TiPtSi (I4̄m2, no. 119), (001) biaxial strain ε∥ = -0.8%, ordered-cell indexing | LDA | computed largest gap near EF: 0.819 eV | computed energy gap between occupied and unoccupied states: 0.819 eV
KNa₂BN₂ (I4/mmm, no. 139) | LDA | computed largest gap near EF: 1.841 eV | computed energy gap between occupied and unoccupied states: 1.841 eV
ZnInAlO₄ (R3m, no. 160), neutral In on the Al site, calculated in a cell of 49 atoms | HSE03 | computed largest gap near EF: 3.084 eV | computed energy gap between occupied and unoccupied states: 3.084 eV
TiNiSi (F4̄3m, no. 216), Co atom occupying a Ni lattice site, dopant: Co, 12.5% | rev-vdW-DF2 | computed largest gap near EF: 0.818 eV | computed energy gap between occupied and unoccupied states: 0.000 eV
In₂GaAlP₄ (P3m1, no. 156) | LDA | computed largest gap near EF: 0.801 eV | computed energy gap between occupied and unoccupied states: 0.801 eV; vs experiment: Al0.25Ga0.25In0.5P (alloy, F-43m): band gap 2.25 eV (disordered alloy, at direct-indirect crossover composition)
W4S3Te5 (Cm) | SCAN | computed largest gap near EF: 0.752 eV | computed energy gap between occupied and unoccupied states: 0.752 eV
BN (Cmc2₁, no. 36), +1% biaxial strain in the (112̄0) plane | PBE0@PBE | computed largest gap near EF: 7.193 eV | computed energy gap between occupied and unoccupied states: 7.193 eV; vs experiment: unstrained BN (phase not stated): band gap 6.0 eV (indirect)
YSc₂In₂N₅ (R3m, no. 160) | PBE | computed largest gap near EF: 1.252 eV | computed energy gap between occupied and unoccupied states: 1.252 eV
Ga2ScN3 (P63mc), neutral F interstitial, 48-atom cell | PBE (remark: doubtful: the moment doesn't fit the electron count, so bands are partly filled on this k-mesh) | computed largest gap near EF: 2.093 eV | computed energy gap between occupied and unoccupied states: 0.000 eV
MoS2, neutral Mo vacancy in a sheet, under +1.5% of biaxial strain in its plane, 36-atom cell | HSE06@PBE (remark: doubtful) | computed largest gap near EF: 0.833 eV
CdAs₂ (I4₁22, no. 98) | revPBE | computed largest gap near EF: 0.294 eV | computed energy gap between occupied and unoccupied states: 0.294 eV; vs experiment: band gap 1.0 eV (tetragonal)
In₄Ga₃AlN₈ (Cm, no. 8) | r²SCAN | computed largest gap near EF: 0.927 eV | computed energy gap between occupied and unoccupied states: 0.927 eV
ordered Hf₀.₅Zr₀.₅O₂ (Cmmm, no. 65), Sc atom occupying a Hf lattice site, 1 out of 4 | PBE | computed largest gap near EF: 3.697 eV | computed energy gap between occupied and unoccupied states: 0.000 eV
MgZn₃S₃Se (R3m, no. 160) | revTPSS | computed largest gap near EF: 1.845 eV | computed energy gap between occupied and unoccupied states: 1.845 eV
ordered In₀.₅Al₀.₅N (P3m1, no. 156), (0001) biaxial strain ε∥ = +1.6%, ordered-cell indexing | PBEsol | computed largest gap near EF: 0.975 eV | computed energy gap between occupied and unoccupied states: 0.975 eV; vs experiment: In0.5Al0.5N (alloy, wurtzite, P63mc): optical gap 2.56 eV (film, sputtered on sapphire, degenerate n-type 10^20-10^21 cm-3, Burstein-Moss shifted)
H4CoO2Cl2 (C2/m), Ni substituting for Co, 1 in 4 | PBEsol0 | computed largest gap near EF: 4.887 eV | computed energy gap between occupied and unoccupied states: 4.887 eV | net μ_spin per cell: 11 μ_B | largest atomic spin magnetic moment: 2.700 μ_B
In2Ga2AlAs5 (Cm), neutral Al-on-Ga antisite (site 2 of 2), 30-atom cell | HSE06@PBE | computed largest gap near EF: 1.056 eV | computed energy gap between occupied and unoccupied states: 1.056 eV
CdTe (P3m1), neutral Te vacancy, 36-atom cell | PBE0@PBE | computed largest gap near EF: 2.655 eV | computed energy gap between occupied and unoccupied states: 2.655 eV; vs experiment: undoped CdTe (zincblende, F-43m): band gap 1.43 eV (298 K)
HfZrGeTiO₈ (I4̄, no. 82), neutral Zr on the Ge site, calculated in a cell of 60 atoms | HSE06 | computed largest gap near EF: 4.944 eV | computed energy gap between occupied and unoccupied states: 4.944 eV
ordered In₀.₅Ga₀.₅Se (P3m1, no. 156), neutral vacancy on the Se sublattice (site 1 of 6), calculated in a cell of 36 atoms | HSE06@PBE | computed largest gap near EF: 0.663 eV | computed energy gap between occupied and unoccupied states: 0.663 eV
SrPbTi₂O₆ (I4mm, no. 107), Ag atom occupying a Pb lattice site, 1 out of 4 | PBE | computed largest gap near EF: 2.007 eV | computed energy gap between occupied and unoccupied states: 0.000 eV; vs experiment: Pb0.5Sr0.5TiO3 (alloy): optical gap 3.55 eV (film)
SiC3 (R3m), under -0.75% of biaxial strain in the (0001) plane ({111} on the underlying cubic axes) | HSE06 | computed largest gap near EF: 2.210 eV | computed energy gap between occupied and unoccupied states: 2.210 eV
NaScO₂ (R3̄m, no. 166), Cd atom occupying a Na lattice site, biaxial ε∥ = +4.5% on (0001), doping level 1/7 | PBE | computed largest gap near EF: 2.758 eV | computed energy gap between occupied and unoccupied states: 0.000 eV
Si clathrate VIII | SCC-DFTB (tight binding) | computed largest gap near EF: 2.620 eV | computed energy gap between occupied and unoccupied states: 2.620 eV; vs experiment: Si (α): band gap 1.1 eV
Ba₂F₂BrCl (P4mm, no. 99), O atom occupying a Cl lattice site, 1 out of 4 | PBEsol | computed largest gap near EF: 3.355 eV | computed energy gap between occupied and unoccupied states: 0.943 eV
CsGeI₃ (R3m, no. 160), neutral vacancy on the Ge sublattice, calculated in a cell of 45 atoms | r²SCAN | computed largest gap near EF: 1.810 eV | computed energy gap between occupied and unoccupied states: 0.115 eV; vs experiment: undoped CsGeI3 (R3m): band gap 1.6 eV
Li2TaNbO6 (R3), Ti substituting for Nb, 1 in 4 | PBEsol | computed largest gap near EF: 3.329 eV | computed energy gap between occupied and unoccupied states: 0.000 eV
MgSnGeO5 (Amm2), N substituting for O (site 6 of 6), 1 in 30 | HSE06 | computed largest gap near EF: 3.240 eV | computed energy gap between occupied and unoccupied states: 3.240 eV | net μ_spin per cell: 1 μ_B | largest atomic spin magnetic moment: 0.669 μ_B
BiSbSeTe2, neutral Se vacancy (next to 1 Bi and 2 Sb) in a sheet, 20-atom cell | HSE06@PBE | computed largest gap near EF: 0.793 eV | computed energy gap between occupied and unoccupied states: 0.428 eV
α-GeS (Pnma, no. 62) | LDA | computed largest gap near EF: 0.774 eV | computed energy gap between occupied and unoccupied states: 0.774 eV; vs experiment: band gap 1.6 eV
ordered W₀.₅Mo₀.₅O₃ (P4mm, no. 99), neutral vacancy on the W sublattice, calculated in a cell of 32 atoms | HSE06 (remark: doubtful: the cell's symmetry or starting geometry may have kept it from a lower structure) | computed largest gap near EF: 1.757 eV | computed energy gap between occupied and unoccupied states: 0.332 eV
ordered PbS₀.₅Se₀.₅ (R3̄m, no. 166), As atom occupying a Se lattice site, 1 out of 7 | PBE | computed largest gap near EF: 0.314 eV | computed energy gap between occupied and unoccupied states: 0.000 eV; vs experiment: undoped PbS0.5Se0.5 (alloy, Fm-3m): band gap 0.33 eV (300 K)